Computed values

Calculations on NaTlCu12Al16Th2O48 (space group Fm-3, #202) with r²SCAN yield a K0 of 230 GPa.
With r2SCAN+rVV10, we obtain for CsScTeSe (space group P-3m1, #164) (elements: metals) a lowest formation energy of an AB + BA antisite defect pair of 3.71 eV.
Calculations on CsZr2As2N (space group I4/mmm, #139) with HSE yield a calculated smallest direct band-gap energy Eg,dir of 0.32 eV and a calculated Eg^SOC of 0.19 eV.
Calculations on K4Ta3NbO12 (space group Amm2, #38) with r²SCAN yield a ΔHf of -2.89 eV per atom.
With r²SCAN, we obtain for Ba4GeO3 (space group Cmcm) a modulus of elasticity in shear of 26 GPa and an elastic modulus (E) of 67 GPa.
Calculations on nickel chromite (space group Imma, #74) with r2SCAN+U yield a calculated band gap of 2.33 eV. Measurements on NiCr2O4 (spinel, Fd-3m) find an optical gap of 1.8 eV (ceramic, 298 K, UV-Vis absorption).
Calculations on K2Ba5Mg4Mn8As12 (space group I4/mmm, #139) with HSE yield a calculated band gap of 1.03 eV.
With r²SCAN, we obtain for Li6Cu4Zn4BeSi5S20 (space group I-4, #82) a net magnetization of 0.00 μB per atom.
With HSE06 (on a learned potential's structures, which DFT didn't relax again where its forces were small, with any size correction from that potential's own relaxations, and in HSE06's lattice), we obtain for MgZnNiO3 (space group P3m1, #156) (ion: O, by: vacancy, directions: 1) (remark: here with no correction for the supercell's size) an O vacancy migration barrier along the lowest-energy path (HSE06) of 1.85 eV.
Calculations on YBi3O6 (space group R-3) with HSE yield a calculated band gap of 3.67 eV.
Calculations on Li2BeC6H3 (space group P-3c1, #165) with r2SCAN+rVV10 yield a ΔHf of -0.07 eV per atom.
With r2SCAN+rVV10, we obtain for CsTaN2 (space group I-42d, #122) a net magnetization of 0.00 μB per atom.
With r²SCAN, we obtain for the (010) facet of SmDyAl2O6 (space group Pmn21, #31) (remark: 4f levels left out) an ionisation energy of 6.37 eV.
Calculations on the (0001) surface of Ba5Ru2O9Cl2 (space group P63/mmc) with r2SCAN+rVV10 yield an ionisation energy of 4.67 eV.
With r²SCAN, we obtain for ScCoGa (space group Pnma) a ΔHf of -0.44 eV per atom.
With r²SCAN, we obtain for ScHfTiC2 (space group P-3m1, #164) (remark: the magnetic order is undecided) a net magnetization of 0.03 μB per atom.
Calculations on Mo4SiSe8 (space group F-43m, #216) with r2SCAN+rVV10 yield an average volume per atom of 20.1 Å³ per atom.
Calculations on Mg3Mn2Ti5N10 (space group P21/m, #11) with r²SCAN yield an average volume per atom of 9.6 Å³ per atom.
Calculations on sodium magnesium hydride (space group P63/mmc, #194) with r2SCAN+rVV10 yield a net magnetization of 0.00 μB per atom.
With r²SCAN, we obtain for SrMg2As2 (space group P-3m1) a hole effective mass in the heaviest direction of 0.69 m_e, a splitting between the top two valence bands at the VBM of 0.00 eV, a minimum splitting between the top two valence bands near the VBM of 0.00 eV and an energy separation between the VBM and the opposite-spin valence band edge of 0.00 eV.
Calculations on Ta2S (space group P4/nmm, #129) with vdW-DF3-opt2 yield an average volume per atom of 16.8 Å³ per atom. In experiments on Ta2S (Pbcm), the volume is 17.35 Å³/atom (diffraction).
With the study of doping limits (r2SCAN, against HSE06's band edges), we obtain for Sr2ZnO3 (space group C2/c, #15) an EC − EF at the n-type doping limit of 0.63 eV, a VBM-referenced Fermi energy at the hole-doping limit of 0.39 eV and a doping limit (lesser of n-type and p-type) of 0.39 eV.
With r²SCAN, we obtain for LuSc22MoSe24S24 (space group P1) a ΔHf of -1.66 eV per atom.
Calculations on the (132) facet of Li2MgSiTe4 (space group I-4, #82) with r2SCAN+rVV10 yield a surface energy per unit area of 0.48 J m⁻².